TiNbSi2 in Immm / r2SCAN / near-Fermi-level density of states (DOS, window half-width ≈ 0.2 eV) 0.430 states/eV per atom / average electron speed at the Fermi level 5.804 10⁵ m/s / orientationally averaged unscreened plasma frequency 5.351 eV / orientationally averaged ρλ figure of merit 11.82 10⁻¹⁶ Ω m²
Mg2CdAu3Zn2 in Immm / r2SCAN (remark: without LO-TO splitting) / highest-frequency Γ mode without LO–TO splitting 238 cm⁻¹
Al7P2As3Bi2 in R3m / r2SCAN / cell volume per atom 25 A^3/atom
CuZn2BS4 in I-4 / PBEsol / E_form -0.6 eV per atom
Sc2TiGeN in P4/mmm / PBEsol / near-Fermi-level density of states (DOS, window half-width ≈ 0.2 eV) 0.834 states/eV per atom / Hill-averaged shear modulus GH 76.39 GPa / VRH-averaged elastic modulus E 193.3 GPa / elastic tensor component C11 248.3 GPa / elastic tensor component C12 56.28 GPa / elastic tensor component C13 81.24 GPa
TaGa in Cmmm / WC / average electron speed at the Fermi level 5.758 10⁵ m/s / orientationally averaged unscreened plasma frequency 5.282 eV / orientationally averaged ρλ figure of merit 12.94 10⁻¹⁶ Ω m²
Cs2BaSn2Te4 in C2/m / HSE06 (remark: without LO-TO splitting) / highest-frequency Γ mode without LO–TO splitting 162 cm⁻¹
K2ThGeSeS3 in Pm / PBEsol / CBM effective mass 0.82 m_e
YB in R-3m / HSE06 / theoretical VBM–CBM gap 0.0 eV
Zr4CdAg in P4/mmm / r2SCAN / ρ_calc 7.411 g/cm³ / nearest-neighbor distance averaged over all atoms 3.084 Å / lattice parameter a 3.213 Å / c 12.70 Å / ⟨d⟩ from the Cd site to its 12 NNs 3.174 Å
SrPdAs in P63/mmc, on the lattice of SrPdP / PBEsol / near-Fermi-level density of states (DOS, window half-width ≈ 0.2 eV) 0.559 states/eV per atom
Nb11Ru in Immm / r2SCAN / cell volume per atom 18 A^3/atom
MgPb3S3Se in R3m / HSE06 (remark: without LO-TO splitting) / highest-frequency Γ mode without LO–TO splitting 276 cm⁻¹
KMgSb in P4/nmm / PBEsol / cell volume per atom 31 A^3/atom; vs measured: volume = 31.65 Å³/atom (diffraction)
WSnS2Te2 in C2 / TM (remark: doubtful: it includes the strain energy of another functional's geometry) / E_form -0.1 eV per atom
PbGe3 in R-3m, on the lattice of SnGe3 / HSE06 / theoretical VBM–CBM gap 0.0 eV